Simulation summary

PBEsol run on SrCaNi2Ag2Si4 in C222 finished: N(E) within ~0.4 eV of EF = 0.534 states/eV per atom, shear modulus (VRH average) = 47.59 GPa, Hill Young's modulus EH = 123.3 GPa, highest phonon frequency at q = 0 for the cell used in the calculation = 369.4 cm⁻¹, mixing energy relative to CaNiAgSi2 and SrNiAgSi2 in the I-4m2 structure = 3.606 meV per atom, Poisson's ratio (Voigt–Reuss–Hill average) = 0.296
r2SCAN run on CaInLiS3 in C2/m, #12 (remark: without LO-TO splitting) finished: ω_max(Γ) = 426 cm⁻¹
PBEsol run on Ca2RhCuGa in Imm2, #44, P = 0.5 GPa finished: N(E) within ~0.2 eV of EF = 0.509 states/eV per atom
GW (G0W0@HSE06) run on InSnS3 in P-31m, #162 finished: calculated Eg (direct) = 2.158 eV
r2SCAN run on VMo3Ga2C2 in P3m1, #156 finished: theoretical density = 8.114 g/cc, mean nearest-neighbour (NN) spacing = 2.242 Å, lattice parameter a = 3.017 Å, c = 13.04 Å, avg. NN distance at the V site (3 neighbors) = 2.026 Å
EAM (force field) run on TiFeNiAl in F-43m, #216, (001) biaxial strain, ε = +3% finished: lowest zone-center optical phonon frequency (negative if imaginary) = 173.1 cm⁻¹
Stillinger-Weber (force field) run on Hg2Zn3S4Se in R3m, #160 finished: shear modulus (VRH average) = 26.81 GPa, Hill Young's modulus EH = 72.35 GPa, elastic constant C11 = 116.2 GPa, elastic constant C12 = 61.40 GPa, elastic constant C13 = 59.55 GPa, elastic constant C33 = 126.0 GPa
optPBE-vdW run on CsAlTe2 in C2/c, #15 finished: average volume per atom = 42.0 A^3/atom
PBEsol run on Pd4CuSi3 in P4/mmm, #123 finished: average volume per atom = 13.5 A^3/atom
HISS run on SrAgGe3 in I4mm, #107 finished: B0 = 64 GPa
PBEsol run on SrBi2S4 in Cmcm, #63 finished: B0 = 61 GPa
MS2 run on KIrSe2 in P-3m1, #164 (remark: doubtful: it includes the strain energy of another functional's geometry) finished: heat of formation = -0.63 eV atom⁻¹
HSE06 run on CdZn3SeTe3 in Amm2, #38, (010) biaxial strain, ε = +1% finished: calculated band gap = 1.69 eV
r2SCAN+rVV10 run on Pb3Sb2S4Te2 in R-3m finished: heat of formation = -0.49 eV atom⁻¹
PBEsol run on Cr3Si in Pm-3n, #223, (111) biaxial strain, ε = -2% finished: N(E) within ~0.2 eV of EF = 0.642 states/eV per atom, strain energy = 15.11 meV per atom, ⟨σ∥⟩ (tension positive) = -11.30 GPa
BEEF-vdW run on Pb4CdTe3Se2 in C2/m, #12 finished: directionally averaged hole effective mass (harmonic mean) = 0.232 mₑ
rSCAN run on MoN2 in Fd-3m, #227 finished: calculated Eg (direct) = 0.362 eV
PBEsol run on RuB in P-6m2, +2.4% biaxial strain in the (11-20) plane finished: average volume per atom = 10.3 A^3/atom
PBEsol run on alpha-Pt2Si finished: N(E) within ~0.4 eV of EF = 0.265 states/eV per atom
r2SCAN run on Ba2AuO2F in R-3m, #166 finished: elastic constant C33 = 39.07 GPa, elastic constant C44 = 12.11 GPa, Poisson's ratio (Voigt–Reuss–Hill average) = 0.388, isotropic aggregate VP = 3.082 km/s, transverse elastic wave velocity in the polycrystal = 1.321 km/s, Debye temperature from elastic wave velocities = 158.0 K
rVV10 run on SnSiP2 in Cm, #8 (remark: doubtful: it relaxed to a cell whose proportions differ from the given one's by over 8%) finished: N(E) within ~0.4 eV of EF = 0.088 states/eV per atom, highest phonon frequency at q = 0 for the cell used in the calculation = 443.3 cm⁻¹, mixing energy relative to SiP and SnP in the R3m structure = 33.73 meV per atom
PBEsol run on Cs3RbAu2P2 in Pm, #6 finished: average volume per atom = 32.6 A^3/atom
WC run on Au2CuAl in P4/mmm, #123 finished: calculated band gap = 0.00 eV
PBEsol run on Sc2CrMn2Fe in C2/m (remark: doubtful) finished: N(E) within ~0.2 eV of EF = 0.897 states/eV per atom, spin polarization P close to the Fermi level = 19.23 %, shear modulus (VRH average) = 54.12 GPa, Hill Young's modulus EH = 145.4 GPa, largest local magnetic moment (spin contribution) = 1.247 Bohr magnetons, Poisson's ratio (Voigt–Reuss–Hill average) = 0.344
rMS-RPBEl run on Ag5Cu3 in P4/mmm, #123 finished: N(E) within ~0.2 eV of EF = 0.275 states/eV per atom
PET-MAD-S 1.6 (machine-learned potential) run on IrPTe in P213 finished: B0 = 145 GPa
PBEsol run on WIr in P4/mmm finished: basal-plane ρλ = 7.331 10⁻¹⁶ Ω m², ρλ product along [001] = 9.668 10⁻¹⁶ Ω m²
PBEsol run on SrMg2Rh in R3m finished: elastic constant C13 = 22.61 GPa, elastic constant C33 = 49.41 GPa, elastic constant C44 = 16.34 GPa, directionally averaged bare plasma frequency = 3.978 eV, in-plane Drude plasma frequency = 4.311 eV, c-axis Drude plasma frequency = 3.212 eV
MACE-MPA-0 (machine-learned potential) run on K2TlAsCl6 in R3, +1.6% biaxial strain in the (11-20) plane, other dimensions held finished: strain energy = 1.281 meV per atom, ⟨σ∥⟩ (tension positive) = 0.362 GPa
EAM (force field) run on Heusler ZrPd2Al, (001) biaxial strain, ε = +3% finished: strain energy = 0.195 meV per atom, ⟨σ∥⟩ (tension positive) = 0.299 GPa
r2SCAN run on BeCuAgGeSe4 in I-4, #82 (remark: without LO-TO splitting) finished: ω_max(Γ) = 476 cm⁻¹
HSE06 run on spinel ZnGa2O4 in Fd-3m, #227, -1.5% [110] uniaxial strain (remark: without LO-TO splitting) finished: ω_max(Γ) = 721 cm⁻¹ [experimental value: unstrained ZnGa2O4 (Fd-3m): highest zone-centre phonon = 706 cm⁻¹ (powder, Raman)]